Relaxed structures from a DFT study of Fe on Al's site in AlSb (F-43m); neutral

They can include metastable forms, forms that only their symmetry keeps from distorting, and reference structures, such as a clean host or a free molecule. Many lattices were held, and may come from another functional.

A supercell with the defect (31 Al, 1 Fe and 32 Sb atoms, net moment 5 μB), relaxed in r2SCAN:
64
Lattice="0 12.3673 0 -12.3673 0 0 0 0 12.3673" pbc="T T T"
Fe 0.001 0 0.001
Al -3.087 3.09 0.001
Al -6.184 6.181 0.001
Al 0 6.183 0
Al -9.28 9.281 0
Al -3.086 9.278 0.001
Al -6.184 12.365 0.001
Sb -10.846 1.526 1.522
Sb -4.636 1.544 1.545
Sb -7.731 4.623 1.539
Sb -1.545 4.638 1.548
Sb -10.822 7.729 1.545
Sb -4.637 7.73 1.547
Sb -7.732 10.823 1.548
Sb -1.521 10.839 1.519
Al -9.283 0.006 3.086
Al -6.182 3.088 3.092
Al 0.001 3.085 3.087
Al -9.277 6.173 3.083
Al -3.091 6.186 3.094
Al -6.186 9.274 3.092
Al -0.002 9.28 3.087
Al -3.088 12.357 3.081
Sb -7.731 1.546 4.639
Sb -1.544 1.534 4.63
Sb -10.822 4.633 4.638
Sb -4.636 4.636 4.637
Sb -7.731 7.717 4.63
Sb -1.546 7.733 4.64
Sb -10.821 10.821 4.636
Sb -4.637 10.819 4.637
Al -9.278 3.088 6.188
Al -3.09 3.082 6.176
Al -6.183 6.181 6.184
Al -0.001 6.181 6.185
Al -9.277 9.266 6.175
Al -3.089 9.28 6.19
Al -6.185 12.364 6.185
Al -0.001 12.362 6.185
Sb -10.821 1.534 7.733
Sb -4.637 1.545 7.731
Sb -7.73 4.637 7.731
Sb -1.545 4.624 7.726
Sb -10.822 7.73 7.731
Sb -4.636 7.727 7.729
Sb -7.73 10.806 7.724
Sb -1.547 10.827 7.741
Al -3.087 0.01 9.288
Al -6.186 3.089 9.277
Al 0.001 3.081 9.281
Al -9.276 6.184 9.277
Al -3.088 6.177 9.272
Al -12.365 9.28 9.283
Al -6.18 9.273 9.278
Al -9.28 12.349 9.276
Sb -7.732 1.532 10.815
Sb -10.822 4.635 10.821
Sb -4.637 4.636 10.82
Sb -7.73 7.731 10.823
Sb -1.546 7.727 10.82
Sb -10.846 10.841 10.848
Sb -4.636 10.822 10.823
Sb -1.521 1.528 10.852
Al -9.281 3.077 12.361

A supercell with the defect (107 Al, 1 Fe and 108 Sb atoms, net moment 5 μB), relaxed in r2SCAN:
216
Lattice="0 18.5509 0 -18.5509 0 0 0 0 18.5509" pbc="T T T"
Fe -18.549 0.002 -0.002
Al -12.368 -0.001 0
Al -6.184 0.001 0
Al -9.276 3.092 0
Al -3.088 3.089 0
Al -12.369 6.181 -0.001
Al -6.183 6.184 0.002
Al 0.001 6.183 0
Al -15.459 9.276 0
Al -9.275 9.276 0.001
Al -3.091 9.277 0
Al -12.368 12.369 0.002
Al -6.182 12.369 0
Al 0 12.369 0
Al -15.465 15.465 -0.001
Al -9.275 15.46 0
Al -3.085 15.467 0.005
Sb -17.029 1.526 1.522
Sb -10.821 1.545 1.545
Sb -4.637 1.545 1.546
Sb -13.916 4.627 1.539
Sb -7.729 4.637 1.546
Sb -1.545 4.638 1.546
Sb -17.004 7.729 1.546
Sb -10.822 7.728 1.545
Sb -4.637 7.73 1.547
Sb -13.914 10.822 1.546
Sb -7.729 10.823 1.546
Sb -1.545 10.822 1.547
Sb -17.006 13.915 1.546
Sb -10.821 13.914 1.547
Sb -4.636 13.916 1.546
Sb -13.915 17.007 1.546
Sb -7.73 17.005 1.546
Sb -1.518 17.033 1.517
Al -15.466 0.005 3.085
Al -9.275 0.001 3.091
Al -18.549 3.087 3.085
Al -12.368 3.091 3.09
Al -6.183 3.092 3.092
Al -15.457 6.179 3.086
Al -9.275 6.184 3.092
Al -3.091 6.184 3.092
Al -12.367 9.275 3.091
Al -6.183 9.277 3.092
Al 0.001 9.276 3.091
Al -15.46 12.369 3.092
Al -9.275 12.368 3.092
Al -3.09 12.37 3.092
Al -12.368 15.461 3.092
Al -6.183 15.46 3.091
Al -0.004 15.468 3.084
Al -3.087 18.544 3.082
Sb -13.915 1.546 4.637
Sb -7.73 1.546 4.638
Sb -1.546 1.54 4.63
Sb -17.004 4.636 4.636
Sb -10.822 4.638 4.637
Sb -4.637 4.637 4.638
Sb -13.914 7.727 4.636
Sb -7.729 7.73 4.638
Sb -1.546 7.73 4.638
Sb -17.005 10.822 4.638
Sb -10.821 10.821 4.638
Sb -4.637 10.823 4.638
Sb -13.913 13.913 4.638
Sb -7.729 13.914 4.638
Sb -1.545 13.919 4.636
Sb -17.005 17.006 4.635
Sb -10.821 17.005 4.638
Sb -4.637 17.005 4.636
Al -12.368 -0.001 6.183
Al -6.182 0.001 6.182
Al 0 0.001 6.181
Al -15.459 3.092 6.183
Al -9.275 3.092 6.183
Al -3.089 3.089 6.179
Al -12.367 6.184 6.183
Al -6.183 6.184 6.183
Al -0.001 6.183 6.182
Al -15.459 9.274 6.182
Al -9.275 9.276 6.184
Al -3.091 9.277 6.184
Al -12.367 12.368 6.183
Al -6.183 12.369 6.184
Al 0 12.371 6.182
Al -15.46 15.461 6.182
Al -9.275 15.46 6.184
Al -3.092 15.462 6.183
Sb -17.006 1.546 7.729
Sb -10.822 1.547 7.73
Sb -4.637 1.546 7.729
Sb -13.913 4.638 7.73
Sb -7.729 4.638 7.73
Sb -1.546 4.636 7.728
Sb -17.005 7.729 7.729
Sb -10.821 7.73 7.73
Sb -4.637 7.73 7.73
Sb -13.913 10.82 7.728
Sb -7.729 10.822 7.73
Sb -1.545 10.824 7.73
Sb -17.005 13.915 7.729
Sb -10.821 13.913 7.73
Sb -4.637 13.914 7.73
Sb -13.914 17.005 7.73
Sb -7.728 17.006 7.729
Sb -1.546 17.006 7.73
Al -15.46 0.001 9.276
Al -9.275 0 9.275
Al -3.091 0.001 9.276
Al -12.368 3.092 9.277
Al -6.183 3.092 9.275
Al 0 3.092 9.276
Al -15.459 6.183 9.277
Al -9.275 6.184 9.275
Al -3.091 6.183 9.274
Al -12.367 9.276 9.275
Al -6.183 9.277 9.276
Al -0.001 9.277 9.275
Al -15.459 12.367 9.273
Al -9.275 12.368 9.275
Al -3.091 12.37 9.277
Al -12.367 15.46 9.275
Al -6.183 15.461 9.276
Al 0 15.461 9.275
Sb -13.915 1.546 10.823
Sb -7.729 1.547 10.822
Sb -1.545 1.546 10.823
Sb -17.005 4.636 10.823
Sb -10.822 4.638 10.822
Sb -4.637 4.638 10.822
Sb -13.913 7.73 10.822
Sb -7.729 7.73 10.822
Sb -1.545 7.729 10.822
Sb -17.005 10.822 10.822
Sb -10.821 10.822 10.822
Sb -4.637 10.822 10.822
Sb -13.913 13.911 10.82
Sb -7.729 13.914 10.822
Sb -1.546 13.916 10.824
Sb -17.006 17.006 10.823
Sb -10.822 17.006 10.822
Sb -4.636 17.006 10.823
Al -12.369 -0.001 12.368
Al -6.182 0 12.369
Al -0.001 0.001 12.371
Al -15.462 3.089 12.372
Al -9.276 3.092 12.368
Al -3.091 3.092 12.368
Al -12.368 6.184 12.368
Al -6.183 6.184 12.367
Al 0.001 6.183 12.368
Al -15.459 9.276 12.368
Al -9.275 9.276 12.367
Al -3.091 9.276 12.367
Al -12.367 12.367 12.367
Al -6.183 12.369 12.368
Al -0.002 12.369 12.368
Al -15.462 15.456 12.363
Al -9.275 15.46 12.367
Al -3.089 15.465 12.373
Sb -17.006 1.541 13.922
Sb -10.822 1.545 13.913
Sb -4.637 1.548 13.916
Sb -13.914 4.636 13.914
Sb -7.73 4.638 13.913
Sb -1.546 4.637 13.915
Sb -17.005 7.729 13.914
Sb -10.822 7.73 13.914
Sb -4.637 7.729 13.914
Sb -13.914 10.822 13.914
Sb -7.729 10.822 13.914
Sb -1.546 10.822 13.914
Sb -17.006 13.915 13.916
Sb -10.821 13.913 13.913
Sb -4.637 13.915 13.914
Sb -13.915 16.995 13.909
Sb -7.729 17.005 13.914
Sb -1.546 17.012 13.924
Al -9.276 0.001 15.459
Al -3.087 0.009 15.472
Al -12.37 3.088 15.46
Al -6.184 3.093 15.46
Al -0.005 3.087 15.467
Al -15.46 6.183 15.46
Al -9.276 6.183 15.459
Al -3.09 6.184 15.46
Al -12.368 9.276 15.46
Al -6.183 9.276 15.459
Al 0 9.276 15.459
Al -15.46 12.368 15.46
Al -9.274 12.368 15.459
Al -3.091 12.369 15.46
Al -18.549 15.465 15.467
Al -12.367 15.458 15.46
Al -6.182 15.461 15.46
Al -15.466 18.535 15.461
Sb -13.917 1.534 17
Sb -7.73 1.546 17.005
Sb -1.523 1.528 17.034
Sb -17.005 4.635 17.005
Sb -10.823 4.636 17.004
Sb -4.637 4.637 17.005
Sb -13.914 7.729 17.005
Sb -7.73 7.729 17.005
Sb -1.545 7.73 17.006
Sb -17.005 10.822 17.006
Sb -10.822 10.822 17.005
Sb -4.637 10.822 17.006
Sb -13.915 13.915 17.006
Sb -7.729 13.914 17.006
Sb -1.546 13.915 17.007
Sb -17.029 17.024 17.031
Sb -10.821 17.005 17.005
Sb -4.636 17.007 17.008
Al -15.465 3.079 18.547

A supercell with the defect (31 Al, 1 Fe and 32 Sb atoms, net moment 5 μB), relaxed in HSE06 with r2SCAN's correction to the forces for the k-mesh:
64
Lattice="0 12.3073 0 -12.3073 0 0 0 0 12.3073" pbc="T T T"
Al -6.149 0.004 0.001
Al -3.067 3.073 0.001
Al -6.155 6.154 -0.001
Al -9.235 9.241 0.002
Al -3.079 9.23 0.012
Fe -0.006 12.302 0.009
Sb -10.775 1.536 1.515
Sb -4.607 1.536 1.541
Sb -7.692 4.616 1.54
Sb -1.536 4.619 1.537
Sb -10.773 7.699 1.538
Sb -4.623 7.688 1.545
Sb -7.69 10.774 1.538
Sb -1.534 10.77 1.534
Al -9.237 0.002 3.069
Al -6.152 3.075 3.073
Al -0.003 3.071 3.069
Al -3.082 6.148 3.078
Al -9.235 6.155 3.073
Al -6.16 9.23 3.081
Al -0.012 9.228 3.078
Al -3.077 12.293 3.077
Sb -7.696 1.541 4.611
Sb -1.538 1.531 4.611
Sb -10.772 4.612 4.611
Sb -4.62 4.611 4.62
Sb -7.7 7.69 4.618
Sb -1.545 7.683 4.62
Sb -10.775 10.769 4.609
Sb -4.622 10.765 4.622
Al -6.154 0.005 6.154
Al -9.23 3.08 6.151
Al -3.073 3.073 6.15
Al -12.306 6.152 6.155
Al -6.156 6.154 6.155
Al -9.234 9.236 6.152
Al -3.079 9.227 6.157
Al 0 12.305 6.152
Sb -10.764 1.533 7.687
Sb -4.611 1.541 7.696
Sb -7.695 4.619 7.695
Sb -1.536 4.61 7.691
Sb -10.773 7.7 7.694
Sb -4.617 7.688 7.698
Sb -7.687 10.767 7.691
Sb -1.539 10.768 7.693
Al -9.222 0.003 9.229
Al -3.069 0 9.237
Al -12.298 3.076 9.226
Al -6.149 3.083 9.231
Al -9.231 6.164 9.229
Al -3.07 6.153 9.232
Al -6.149 9.234 9.234
Al -0.001 9.24 9.239
Sb -7.685 1.542 10.768
Sb -1.514 1.532 10.776
Sb -10.767 4.622 10.765
Sb -4.609 4.616 10.773
Sb -7.694 7.699 10.771
Sb -1.541 7.698 10.774
Sb -10.775 10.794 10.777
Sb -4.61 10.77 10.775
Al -9.227 3.082 12.3
Al -12.306 6.158 12.305

A supercell with the defect (31 Al, 1 Fe and 32 Sb atoms, net moment 5 μB), relaxed in PBEsol with r2SCAN's correction to the forces for the k-mesh:
64
Lattice="0 12.3379 0 -12.3379 0 0 0 0 12.3379" pbc="T T T"
Al -9.263 3.058 0.005
Al -6.176 6.18 0.014
Al -9.264 9.276 0
Sb -10.85 1.505 1.508
Sb -4.615 1.534 1.53
Sb -7.714 4.609 1.542
Sb -1.539 4.634 1.549
Sb -10.791 7.704 1.53
Sb -4.625 7.734 1.547
Sb -7.716 10.815 1.546
Sb -1.476 10.846 1.471
Al -9.263 0.026 3.081
Al -12.331 3.085 3.085
Al -6.16 3.072 3.079
Al -9.257 6.157 3.08
Al -3.086 6.182 3.086
Al -6.176 9.268 3.092
Al 0.001 9.259 3.06
Al -3.064 12.324 3.06
Sb -1.534 1.528 4.617
Sb -7.717 1.559 4.636
Sb -10.802 4.634 4.641
Sb -4.62 4.62 4.618
Sb -7.711 7.699 4.618
Sb -1.543 7.73 4.625
Sb -10.79 10.79 4.611
Sb -4.625 10.814 4.627
Al -6.176 0.011 6.18
Al -9.261 3.092 6.187
Al -3.081 3.073 6.158
Al -6.168 6.158 6.161
Al -0.009 6.18 6.18
Al -9.253 9.244 6.159
Al -3.086 9.268 6.175
Al -12.333 12.324 6.161
Sb -10.796 1.521 7.714
Sb -4.632 1.559 7.721
Sb -7.717 4.641 7.723
Sb -1.543 4.609 7.71
Sb -10.801 7.726 7.722
Sb -4.622 7.701 7.7
Sb -7.713 10.78 7.71
Sb -1.543 10.809 7.724
Al -3.085 6.159 9.249
Al -6.161 9.241 9.248
Al -3.078 0.025 9.266
Al -6.18 3.094 9.267
Al -0.006 3.058 9.26
Al -9.262 6.179 9.266
Al 0.001 9.271 9.271
Al -9.267 12.309 9.266
Sb -7.716 1.524 10.793
Sb -10.795 4.607 10.793
Sb -4.633 4.637 10.808
Sb -7.717 7.725 10.805
Sb -1.538 7.701 10.79
Sb -4.615 10.79 10.785
Sb -1.503 1.503 10.852
Sb -10.854 10.841 10.856
Fe -12.329 0.022 12.334
Al -3.073 3.089 12.334
Al -12.333 6.158 12.33
Al -3.066 9.259 12.334
Al -6.16 12.33 12.329
